First-principles data

According to AFQMC on cohesion (with the RPA's size correction), half-Heusler LiMgP [F-43m, no. 216] has an AFQMC cohesive energy of 3.15 eV/atom and a proportion of the cohesion energy arising from correlation effects of 38 %.
At the r²SCAN+rVV10 level, AlGaTe<sub>3</sub> [Cc, no. 9] shows a modulus of rigidity of 19 GPa and a Young modulus of 48 GPa.
At the r²SCAN level, the (331) surface of Hf2MoIn [Fm-3m] shows a surface energy per unit area of 1.99 J m-2.
At the r²SCAN level, BaScO3 [Pm-3m] shows a modulus of rigidity of 49 GPa and a Young modulus of 131 GPa.
At the r²SCAN level, GeMoTi [Pnma, no. 62] shows an average volume per atom of 15.8 Å³ per atom.
At the r²SCAN level, elpasolite AlF<sub>6</sub>K<sub>2</sub>Li shows an average volume per atom of 11.9 Å³ per atom. Experiment gives it a volume of 12.06 Å³/atom (diffraction).
According to r²SCAN, the NbNi<sub>9</sub>Sc<sub>2</sub> (10-12) surface [P6<sub>3</sub>/mmc, no. 194] (NSP calculation) has a surface energy per unit area of 2.39 J m-2.
At the r²SCAN level, Hf3NiP2 [Pnma] shows a heat of formation of -1.13 eV/atom.
At the derived from VASP (r²SCAN) and from the RPA on formation and cohesion (on r²SCAN's orbitals) level, HgLi<sub>2</sub>O<sub>4</sub>Si [I-42m, no. 121] shows a ΔE<sub>f</sub>(RPA) − ΔE<sub>f</sub>(DFT) of -0.039 eV/atom.
At the r²SCAN level, Ti4CN2 [Cmcm] shows a net magnetization of 0.00 μB per atom.
According to HSE06, with r²SCAN's spin-orbit correction, Ge3Se2S [P3m1] (light: sun, lifetime: 1, gap: HSE06, bands: semilocal) has a calculated absorber band gap in the cell of 0.59 eV.
At the r²SCAN+U level, La4Mo2O11 [P42/n] shows a ρ of 6.39 g/cm3 and a decomposition energy ΔE<sub>d</sub> (compound minus competing phases) of 11 meV/atom.